Calculated properties

As measured, unstrained NiTiO3 (R-3) has a saturation moment per atom of 0.446 μB (in a saturating field, 1.5 K, pulsed-field magnetisation).
Q: What does B3LYP give for ilmenite nickel(II) titanate (space group R-3, #148) ([0001] axis strained uniaxially by -1%) (remark: not the ground state)?
A: The magnetic moment is 0.40 μB/atom.

Task: estimate the hybrid DFT (HSE06) result for cubic Mn4PdCo3 (space group Im-3m, #229).
Answer: magnetic moment 2.74 μB/atom

Q: What does DFT (r2SCAN) give for tetragonal Fe2MnTi3 (space group P4/mmm, #123) (at 2 GPa)?
A: The magnetic moment is 0.10 μB/atom.

Task: estimate the TM result for tetragonal Co2MnMg (space group P4/mmm, #123) ((001) biaxial strain, ε = -1.5%).
Answer: magnetic moment 0.86 μB/atom

Q: What does AM05 give for orthorhombic CrZr5 (space group Cmmm, #65)?
A: The magnetic moment is 0.26 μB/atom.

Q: What does DFT (r2SCAN) give for cubic ZnNi3 (space group Pm-3m, #221) (lattice parameters set to Ni3Al values)?
A: The magnetic moment is 0.36 μB/atom.

Task: estimate the r2SCAN0 result for FeTaO4 (space group I-4m2) (-3.6% biaxial strain in the (001) plane, other dimensions held).
Answer: magnetic moment 0.00 μB/atom

Task: estimate the DFT (PBEsol) result for cubic In3Co5 (space group Im-3m, #229).
Answer: magnetic moment 0.65 μB/atom

Task: estimate the rMS-RPBEl result for trigonal MoBaAsO6 (space group P312, #149).
Answer: magnetic moment 0.11 μB/atom

As measured, PtFe3 (Pm-3m) has a saturation moment per atom of 2.2 μB (Cu3Au (L1_2) type, ordered, extrapolated to 0 K, magnetization).
Q: What does WC give for L12-ordered PtFe3?
A: The magnetic moment is 2.12 μB/atom.

Q: What does SCAN give for FeCoNi2 (space group P4/mmm) (-1% biaxial strain in the (001) plane)?
A: The magnetic moment is 1.47 μB/atom.

Q: What does HSE12 give for hexagonal Sn2GaFe3 (space group P6/mmm, #191)?
A: The magnetic moment is 0.00 μB/atom.

Task: estimate the LDA+U result for hexagonal ErHBr2 (space group P6_3/mmc, #194).
Answer: magnetic moment 0.75 μB/atom

Q: What does DFT (PBEsol) give for orthorhombic AgNi4 (space group Immm, #71) (remark: doubtful: it relaxed to a cell whose proportions differ from the given one's by over 8%)?
A: The magnetic moment is 0.45 μB/atom.

Q: What does DFT-LDA give for hexagonal Ni5Co (space group P-62m, #189)?
A: The magnetic moment is 0.79 μB/atom.

In the lab, EuNiGe3 (I4mm) shows a saturation moment per atom of 1.4 μB (BaNiSn3-type tetragonal, single crystal, in a saturating field, 1.8 K, single-crystal magnetisation).
Q: What does PBEsol+U give for EuNiGe3 (space group I4mm)?
A: The magnetic moment is 1.39 μB/atom.

Task: estimate the DFT (PBEsol) result for K2MnCl4Br2 (space group I4/mmm) (+1.2% biaxial strain in the (001) plane).
Answer: magnetic moment 0.33 μB/atom

Task: estimate the HISS result for Mn2Co3Al (space group Cmmm) (remark: doubtful: the cell isn't fully relaxed).
Answer: magnetic moment 2.29 μB/atom

Q: What does r2SCAN+rVV10 give for L12 Pd3V (remark: not the ground state; doubtful)?
A: The magnetic moment is 0.33 μB/atom.

Q: What does revTPSS give for cubic NiCo3 (space group Pm-3m, #221) (at 3 GPa)?
A: The magnetic moment is 1.41 μB/atom.

Task: estimate the hybrid DFT (HSE06) result for orthorhombic GaFe3 (space group Immm, #71) ([010] axis strained uniaxially by -1%).
Answer: magnetic moment 2.18 μB/atom

Measurements on Ni0.75Pd0.25 (alloy, Fm-3m) find a saturation moment per atom of 0.59 μB.
Q: What does WC give for orthorhombic PdNi3 (space group Fmmm, #69)?
A: The magnetic moment is 0.58 μB/atom.

Q: What does DFT (r2SCAN) give for cubic Ir4MnEr (space group F-43m, #216) (lattice parameters set to ErMnCo4 values)?
A: The magnetic moment is 1.30 μB/atom.

In experiments on unstrained AlCo2Ta (Fm-3m), the saturation moment per atom is 0.375 μB.
Q: What does M06-SX give for L21 AlCo2Ta (under biaxial strain of -2.25% in the (001) plane, other dimensions fixed)?
A: The magnetic moment is 0.50 μB/atom.

Q: What does WC give for rhombohedral Mo4Mn (space group R-3m, #166) (remark: not the ground state)?
A: The magnetic moment is 0.42 μB/atom.

Q: What does DFT (PBEsol) give for trigonal PbCoRuO6 (space group P312, #149) (at 4 GPa)?
A: The magnetic moment is 0.11 μB/atom.

Task: estimate the DFT (PBEsol) result for CoCu8 (space group I4/mmm).
Answer: magnetic moment 0.12 μB/atom

Q: What does rev-vdW-DF2 give for orthorhombic NiCoRuW (space group Pmmm, #47) (under biaxial strain of +3% in the (001) plane, other dimensions fixed)?
A: The magnetic moment is 0.18 μB/atom.

Task: estimate the DFT (r2SCAN) result for trigonal HfCrAs2 (space group P-3m1, #164).
Answer: magnetic moment 0.00 μB/atom

Task: estimate the DFT (PBEsol) result for trigonal PbIrRuO6 (space group P312, #149) (at 8 GPa).
Answer: magnetic moment 0.10 μB/atom

Q: What does optB88-vdW give for Ti3Ir2CoAl3 (space group P-62m)?
A: The magnetic moment is 0.04 μB/atom.

Q: What does rVV10 give for trigonal MnZn2I6 (space group P-31m, #162)?
A: The magnetic moment is 0.56 μB/atom.